Experimentally, unstrained PbSe0.5Te0.5 (alloy, Fm-3m) has a band gap of 0.3 eV (300 K, optical gap).
Task: estimate the HSE06 result for Pb2SeTe (No. 166) (biaxially strained by +1.5% in the (0001) plane).
Answer: calculated lowest direct band-gap energy E_dir 0.991 eV, elastic strain energy 3.016 meV atom⁻¹ and average in-plane normal stress (+ tensile, − compressive) 0.997 GPa

Task: estimate the GLLB-SC result for Zn2PN3 (Cmc21).
Answer: calculated lowest direct band-gap energy E_dir 4.885 eV

Q: What does HSE06 give for Al6TeO12 (No. 148)?
A: The calculated lowest direct band-gap energy E_dir is 5.689 eV, the directional harmonic mean hole mass ⟨1/mh*⟩⁻¹ is 1.146 m0, the G_VRH is 123.9 GPa, the Hill-averaged Young's modulus is 316.7 GPa, the stiffness matrix element C11 is 406.7 GPa and the stiffness matrix element C12 is 142.3 GPa.

Q: What does HSE06 give for AuInSTe (Cc)?
A: The calculated lowest direct band-gap energy E_dir is 2.883 eV.

Experiment gives unstrained TiIrSb (F-43m) a smallest direct gap of 2.4 eV (powder, diffuse reflectance).
Task: estimate the HSE06 result for half-Heusler TiIrSb (No. 216) (-2.4% uniaxial strain parallel to [110]).
Answer: calculated lowest direct band-gap energy E_dir 2.430 eV

Task: estimate the HSE06+D3 result for oxygen difluoride (No. 141) (pressure: 0.5 GPa).
Answer: calculated lowest direct band-gap energy E_dir 6.028 eV

Task: estimate the DD-r2SCANH result for Na2SrGeCl6 (No. 146) (lattice parameters set to Ag2SrGeCl6 values).
Answer: calculated lowest direct band-gap energy E_dir 6.543 eV

Task: estimate the PBEsol result for Rb2MgCl2Br2 (No. 139).
Answer: calculated lowest direct band-gap energy E_dir 4.393 eV

Q: What does HSE06 give for MgZnSe2 (No. 160) (biaxially strained by +1.5% in the (0001) plane)?
A: The calculated lowest direct band-gap energy E_dir is 2.583 eV.

Q: What does M11 give for disilicon dinitride oxide (No. 36)?
A: The calculated lowest direct band-gap energy E_dir is 11.42 eV.

Q: What does r2SCAN give for ZnInAlSe3Te (No. 1)?
A: The calculated lowest direct band-gap energy E_dir is 1.763 eV.

Task: estimate the rSCAN result for SrSnTe2 (No. 166).
Answer: calculated lowest direct band-gap energy E_dir 1.452 eV

Q: What does sX-LDA give for Ag2CaSnS4 (No. 121)?
A: The calculated lowest direct band-gap energy E_dir is 1.892 eV.

Task: estimate the mBEEF result for KAlSeTe (No. 24).
Answer: calculated lowest direct band-gap energy E_dir 3.400 eV

Q: What does r2SCAN+D3(BJ)-ATM give for MgSc2SiN4 (I-42m) (on the lattice of MgGa2SiN4)?
A: The calculated lowest direct band-gap energy E_dir is 3.405 eV.

Task: estimate the HSE06 result for barium hexafluorohafnate (No. 166).
Answer: calculated lowest direct band-gap energy E_dir 9.251 eV